When CaThF6 (P321) is calculated with r2SCAN+U, the volume is 13.0 A^3/atom. We ran r²SCAN on PbScS3 (R-3) and found that its bulk modulus K is 42 GPa. When Lu4Pt3P4 (P-43m) is calculated with r2SCAN+rVV10, the density is 10.42 g/cm3, the decomposition energy (negative if stable) is 384 meV/atom and the cohesive energy Ec is 5.74 eV per atom. When SbTeBr (Pnma) is calculated with r2SCAN+D4, the volume is 33.3 A^3/atom. We ran r2SCAN+rVV10 on KBa2SrPOTe (Imm2) and found that its decomposition energy (negative if stable) is 63 meV/atom. When MnCoAs (F-43m) is calculated with a learned potential, quasi-harmonic to first order, on a structure that the potential relaxed and DFT didn't, the thermal expansion coefficient along the c axis at room temperature from a machine-learned potential is 12.1 10⁻⁶/K. We ran r²SCAN on Sc3HfTc2Al2 (Pn-3m) and found that its volume is 17.9 A^3/atom. We ran r²SCAN on the NaBaBr3(001) surface (Pnma) and found that its ionization potential (IP) is 6.79 eV. When Ca7Si2Bi2 (R-3m) is calculated with HSE06, the theoretical bandgap is 1.12 eV. When AlCrP2O2N4 (Cm) is calculated with r²SCAN, the bulk modulus K is 244 GPa. When NaAsTeO6 (P321) is calculated with r2SCAN+rVV10, the elastic shear modulus is 76 GPa and the elastic modulus is 193 GPa. We ran r²SCAN on Na2HfO3 (C2/m) and found that its density is 6.17 g/cm3, its decomposition energy (negative if stable) is -100 meV/atom and its cohesive energy Ec is 5.69 eV per atom. When MnSiB (I4mm) (temperature: 300, grain: 20) is calculated with r²SCAN, the c-axis lattice thermal conductivity at room temperature from the Boltzmann transport equation with r2SCAN is 24.54 W/(m K). We ran r2SCAN+rVV10 on InSi2P (Pca2_1) and found that its bulk modulus K is 81 GPa. We ran evGW0 on ScAsSe2S (P6_3/m) and found that its theoretical bandgap is 2.02 eV. We ran anisotropic Eliashberg theory in r2SCAN on Tm3Os (Pnma) and found that its Tc (anisotropic Eliashberg, r2SCAN) is 0.2 K. When MgV2O4 (tetragonally distorted spinel, I-4m2) is measured, the ordered moment is 0.47 μB (for V, neutron diffraction). When MgV2O4 (I41/a) is calculated with r2SCAN+U, the largest local moment is 1.51 Bohr magnetons, the magnetic polarization J is 0.00 T and the lowest energy among non-FM spin configurations, referenced to FM is -24 meV per magnetic atom. When PrCu2Al3 (P6/mmm) is calculated with r²SCAN, the bulk modulus K is 103 GPa. We ran r²SCAN on CaGd2ThAs4 (I4/mmm) and found that its density is 6.95 g/cm3, its decomposition energy (negative if stable) is 10 meV/atom, its cohesive energy Ec is 5.11 eV per atom and its DOS at the Fermi level is 0.01 per eV per atom. When MgNiO2 (P4/mmm) (temperature: 300, grain: 20) is calculated with Boltzmann equation in PET-OMat, on a structure that the potential relaxed and DFT didn't, the direction-averaged κL for 20 nm grains at room temperature from the phonon BTE with an MLIP is 9.18 W/(m K). We ran r²SCAN on kotulskite (PdTe) (P63/mmc) and found that its bulk modulus K is 105 GPa. We ran HSE06 on KNbTe2 (P31m) and found that its theoretical minimum direct band gap is 1.10 eV. We ran Boltzmann equation in PET-MAD, on a structure that the potential relaxed and DFT didn't on BaLaCuTe3 (Pnma) (temperature: 300) and found that its average κL at room temperature (MLIP, BTE) is 0.97 W/(m K), its κL along the highest-κL direction (BTE, MLIP, 300 K) is 1.53 W/(m K), its smallest principal value of the MLIP-based BTE lattice thermal conductivity tensor at room temperature is 0.60 W/(m K), its max/min LTC anisotropy at room temperature (MLIP-BTE) is 2.55, its isotopically pure mean κL at room temperature (MLIP, BTE) is 0.97 W/(m K) and its avg. phonon linewidth/frequency (300 K, BTE, ML potential) is 2.96 %. When YSc2Zr2N5 (R-3m) (spin-orbit: if heavy) is calculated with r2SCAN with the coupling to phonons, the Sommerfeld coefficient γ (r2SCAN, SOC-corrected where applicable) is 6.39 mJ/(mol K²).